Simulation summary

r2SCAN predicts that Ti3W2VN6 (No. 38) has an average volume per atom of 9.6 Å^3/atom.
PET-OMAD-S (machine-learned potential) predicts that face-centered cubic Pt (biaxially strained by +1.6% in the (001) plane) has an average volume per atom of 15.1 Å^3/atom. Measurements on unstrained Pt (Fm-3m) find a volume of 15.09 Å³/atom (diffraction).
MACE-MPA-0+D3(BJ) (machine-learned potential) gives MoSeTe (No. 187) ([1-100] axis strained uniaxially by +2.25%) an average volume per atom of 22.5 Å^3/atom.
r2SCAN gives ZrV4N5 (No. 71) ([100] axis strained uniaxially by +1.2%) an average volume per atom of 9.5 Å^3/atom.
r2SCAN predicts that GeScBiTe4 (No. 119) has an average volume per atom of 31.8 Å^3/atom.
PBEsol gives Pb4CCl4 (No. 139) an average volume per atom of 24.3 Å^3/atom.
LDA gives TiZrN2 (P-6m2) an average volume per atom of 10.4 Å^3/atom.
MACE-MPA-0 (machine-learned potential) gives B6N5P (No. 8) (biaxially strained by -1% in the (010) plane) an average volume per atom of 6.8 Å^3/atom.
PBE predicts that Ge3STe2 (No. 164) has an average volume per atom of 24.6 Å^3/atom.
PBEsol predicts that ZrCo6Ge3Si3 (No. 187) ([1-100] axis strained uniaxially by +1.6%) has an average volume per atom of 12.4 Å^3/atom.
PBE gives Nb4TiN5 (No. 139) (biaxially strained by +0.5% in the (100) plane) an average volume per atom of 10.6 Å^3/atom.
PET-MAD-S 1.6 (machine-learned potential) gives CsRbHfF6 (No. 156) an average volume per atom of 18.3 Å^3/atom.